Formula & Space group & System & Functional & Remark & Result & expt. \\
\hline
beta-cristobalite silica & I-42d & +1.5% biaxial strain in the (001) plane & GGA-PBE & - & lowest optical phonon at the zone centre (negative if imaginary) 108.0 cm⁻¹; mean electronic relative permittivity 2.172; long-wavelength refractive index (mean over directions) 1.474; birefringence (extraordinary less ordinary index) -0.002 & unstrained SiO2 (amorphous): electronic permittivity = 2.13; unstrained SiO2 (quartz): refractive index = 1.544 (at 589 nm, single tabulated index); unstrained SiO2 (quartz, P3121): size of the birefringence = 0.009 (approximate value) \\
Pt3AgCuIn & P-6m2 & at 2.5 GPa & PET-OMat-S (machine-learned potential) & - & volume 16.1 Å³/atom & - \\
SnGe4Si & C2 & +3.6% shear strain between [100] and [010] & LDA & doubtful: the k-points may have missed a band edge, or a crossing of bands & calculated smallest direct gap 0.495 eV & - \\
magnesium zinc sulfide Mg$_2$Zn$_3$S$_5$ & R3m & +1.5% biaxial strain in the (0001) plane & GGA-PBEsol & - & volume 20.9 Å³/atom & - \\
cubic strontium fluoride & - & - & GGA-PBEsol & - & volume 15.9 Å³/atom & volume = 15.54 Å³/atom (diffraction) \\
VNbCB & R3m & +1% uniaxial strain along [0001] & PW91 & - & volume 10.8 Å³/atom & - \\
germanium & P4$_3$2$_1$2 & - & LDA & - & energy relative to the lonsdaleite structure 89.25 meV/atom & - \\
scandium gallium aluminum nitride ScGaAl$_2$N$_4$ & P4mm & -3% uniaxial strain along [100], other dimensions held & GGA-PBEsol & - & energy relative to the unstrained cell 13.74 meV/atom; uniaxial stress, positive in tension -15.95 GPa & - \\
strontium zirconium vanadium oxide Sr$_2$ZrVO$_6$ & P4/mmm & +4.5% biaxial strain in the (001) plane, other dimensions held & WC & doubtful: it includes the strain energy of another functional's geometry & energy relative to the unstrained cell 96.05 meV/atom & - \\
HfSnO4 & Cmmm & - & GGA-PBE & - & hole mass (harmonic mean over directions) 1.760 m_e & - \\
Gd4PrCo6Hg11 & Cmmm, No. 65 & - & PBE+U & - & energy of formation -0.10 eV/atom & - \\
Mn$_2$SiMoO$_7$ & Cm & - & PET-OMat-S (machine-learned potential) & - & volume 13.1 Å³/atom & - \\
MoSiC$_2$ & P6$_3$mc & +2% biaxial strain in the (0001) plane, other dimensions held & GGA-PBE & without LO-TO splitting & top optical phonon 704 cm-1 & - \\
Ta2O5 & Pmm2 & - & GGA-PBE & - & volume 12.8 Å³/atom & Ta2O5 (Pmmm): volume = 12.73 Å³/atom (diffraction) \\
theta-alumina & - & - & CHGNet 0.3.0 (machine-learned potential) & - & volume 9.7 Å³/atom & volume = 9.37 Å³/atom (diffraction) \\
SiGe & Pmm2 & - & PBE0@PBE & - & calculated smallest direct gap 1.665 eV & - \\
FeSi-type ruthenium monosilicide & P2$_1$3 & - & GGA-PBE & - & volume 13.3 Å³/atom & - \\
spinel cobalt(II,III) oxide & - & - & CHGNet 0.3.0 (machine-learned potential) & not the ground state & volume 9.7 Å³/atom & volume = 9.43 Å³/atom (296 K, diffraction) \\
GeSi2O6 & C2 & +1.6% uniaxial strain along [001] & PBE0 & - & calculated band gap 7.24 eV & - \\
Mn$_2$AsPS$_6$ & - & atomically thin sheet, +1.5% biaxial strain in its plane & r²SCAN & doubtful & ionization energy 5.73 eV & - \\
LiInBr$_2$I$_2$ & P2/m & +2% biaxial strain in the (100) plane & PBE+D3(BJ) & - & volume 31.7 Å³/atom & - \\
palmierite-type Ba3Nb2O8 & R-3m & - & r²SCAN & - & calculated smallest direct gap 5.388 eV & - \\
half-Heusler NiZnSb & - & +1% uniaxial strain along [111] & rev-vdW-DF2 & - & calculated band gap 0.00 eV & - \\
intermetallic PtAgCuAl & Pmmm & +1% biaxial strain in the (001) plane & GGA-PBE & - & density of states within about 0.2 eV of the Fermi level 0.384 states/eV per atom; mean Fermi velocity 6.795 10⁵ m/s; energy relative to the unstrained cell 1.994 meV/atom; mean in-plane stress, positive in tension 2.022 GPa & - \\